DFT results

crystal	space group	system	method	remark	volume [Å³ per atom]	experiment
CoNi4Si10	#166	-2.25% uniaxial deformation along [0001]	GFN1-xTB (tight binding)	-	14.5	-
2H-aluminum nitride	-	-2.4% uniaxial deformation along [11-20]	PET-MAD-S 1.6 (machine-learned potential)	-	10.3	unstrained AlN (P63mc): volume 10.43 Å³/atom (diffraction)
ordered Mg0.25Cd0.5Zn0.25S	#47	at 6 GPa	SevenNet-0 (machine-learned potential)	-	18.0	-
HgZn2SeTe2	P3m1	+1.5% biaxial strain in the (10-10) plane	PBEsol	-	28.6	-
NbO5V	#31	-	PET-OMat-S (machine-learned potential)	-	13.8	-
CrMoN3Zr	#156	-	MACE-MPA-0 (machine-learned potential)	not the ground state	10.4	-
GaGe2ScTe5	#156	-	rev-vdW-DF2	-	28.1	-
ScAlO3	C2/c	-	PBEsol	-	9.4	ScAlO3 (Pnma): volume 9.30 Å³/atom (293 K, diffraction)
B2 AlPd	#221	at 10 GPa	r2SCAN	-	13.5	-
GeSiW	#107	under biaxial strain of +0.5% in the (001) plane	PET-OMAD-S (machine-learned potential)	-	14.3	-
ordered Ga0.75Al0.25As	#6	under biaxial strain of +2% in the (001) plane	GFN1-xTB (tight binding)	-	24.1	-
anti-Ruddlesden-Popper Ca4OP2	-	under biaxial strain of +0.75% in the (110) plane	LDA	-	20.7	-